{"compound": "AlIn₂Cu₃O₆", "space_group": "C2/m", "system": "+1.5% strain applied along the [001] axis", "method": "PET-MAD-S 1.6 (machine-learned potential)", "average volume per atom [Å^3/atom]": 12}
{"compound": "SnGa₈GeO₁₆", "space_group": "P1̄", "system": "biaxial ε∥ = -2%, (010) plane", "method": "r2SCAN", "distance from tin to the furthest atom in its first coordination sphere [Å]": 2.068, "out-of-plane strain ε⊥ for the (010) orientation [%]": 2.454}
{"compound": "SnGe₅Te₆", "space_group": "Pm", "method": "PET-MAD-S 1.6 (machine-learned potential)", "remark": "without LO-TO splitting", "highest-frequency Γ mode without LO–TO splitting [cm^-1]": 161}
{"compound": "MgO", "space_group": "Fm-3m", "observed": "formation enthalpy -601.7 kJ/mol (298.15 K, coarse-grained)", "method": "r2SCAN+D3(BJ)", "ΔHf [eV atom⁻¹]": -3.0}
{"compound": "Ge₂SeTe", "space_group": "P2₁/m", "method": "rev-vdW-DF2", "calculated minimum vertical band gap [eV]": 0.300}
{"compound": "Zr₃Se₅S", "system": "2D sheet", "method": "PBE", "nearest-neighbor distance averaged over all atoms [Å]": 2.640, "thickness excluding van der Waals radii [Å]": 3.187, "a-axis lattice constant [Å]": 6.535, "average nearest-neighbor distance at the 6-coordinate Zr site [Å]": 2.680}
{"compound": "WTiO4", "space_group": "Cmmm", "system": "+3% shear strain between [010] and [100]", "method": "r2SCAN+D3(BJ)-ATM", "calculated electronic band gap [eV]": 0.0}
{"compound": "Ge₂Ga₂Te₅", "space_group": "P3̄m1", "method": "PET-OMat-S (machine-learned potential)", "remark": "without LO-TO splitting", "highest-frequency Γ mode without LO–TO splitting [cm^-1]": 173}
{"compound": "AuPd₂", "space_group": "Immm", "method": "PBEsol", "remark": "without LO-TO splitting", "highest-frequency Γ mode without LO–TO splitting [cm^-1]": 183}
{"compound": "Sn₃CuO₄", "space_group": "P4/mmm", "method": "LDA", "total magnetic moment per atom [μB per atom]": 0.0}
{"compound": "Ge₂SSe", "space_group": "Amm2", "observed": "Ge2SSe (alloy, Pnma): smallest direct gap 1.38 eV (polarised absorption and photoreflectance)", "method": "PBE0", "calculated minimum vertical band gap [eV]": 1.951}
{"compound": "alpha-SnS", "space_group": "Pnma", "observed": "smallest direct gap 1.3 eV (orthorhombic)", "method": "vdW-DF2", "calculated minimum vertical band gap [eV]": 1.401}
{"compound": "W₂Se₃S", "system": "2D sheet, biaxial in-plane strain ε = +2%", "method": "PW91", "remark": "doubtful", "orientationally averaged effective hole mass (harmonic average) [m_e]": 0.411}
{"compound": "SnGe₃", "space_group": "P3m1", "method": "LDA", "ΔHf [eV atom⁻¹]": 0.1}
{"compound": "SiC", "space_group": "R3̄m", "method": "r2SCAN+rVV10", "density of states within about 0.2 eV of the Fermi energy [states/eV per atom]": 0.247}
{"compound": "AlSc₂Y₃N₆", "space_group": "P3m1", "system": "biaxial ε∥ = -2%, (0001) plane", "method": "PBE", "a-axis lattice constant [Å]": 3.235, "c-axis length [Å]": 16.19, "calculated density [g/cm3]": 5.293, "nearest-neighbor distance averaged over all atoms [Å]": 2.281, "minimum distance from Y to its nearest neighbors [Å]": 2.366, "distance from yttrium to the furthest atom in its first coordination sphere [Å]": 2.377}
{"compound": "GeBi₂S₂Te₂", "system": "2D sheet", "method": "PW91", "calculated electronic band gap [eV]": 0.8}
{"compound": "Ni₅Sc", "space_group": "P6/mmm", "method": "PBE", "total magnetic moment per atom [μB per atom]": 0.3}
{"compound": "Mg₄SrBa", "space_group": "P6₃mc", "method": "PBEsol", "remark": "doubtful", "density of states within about 0.4 eV of the Fermi energy [states/eV per atom]": 0.805}
{"compound": "GaAuGeSe₄", "space_group": "I4̄", "method": "PBE", "elastic tensor component C13 [GPa]": 25.89, "elastic tensor component C33 [GPa]": 51.51, "elastic tensor component C44 [GPa]": 23.44}
{"compound": "Sb6STe8", "system": "sheet", "method": "PBEsol", "a-axis lattice constant [Å]": 4.191, "cell length b [Å]": 21.83, "nearest-neighbor distance averaged over all atoms [Å]": 2.972, "thickness excluding van der Waals radii [Å]": 7.294, "minimum distance from Sb to its nearest neighbors [Å]": 2.920, "distance from antimony to the furthest atom in its first coordination sphere [Å]": 3.119}
{"compound": "TiSi₂O₆", "space_group": "C222", "method": "HSE06", "calculated minimum vertical band gap [eV]": 6.048}
{"compound": "Zn₂CdMg₂Se₅", "space_group": "R3m", "method": "PBEsol", "calculated electronic band gap [eV]": 1.0}
{"compound": "AlGa₃O₆", "space_group": "R3", "system": "biaxial ε∥ = +1%, (0001) plane", "method": "PET-OMat-S (machine-learned potential)", "average volume per atom [Å^3/atom]": 10}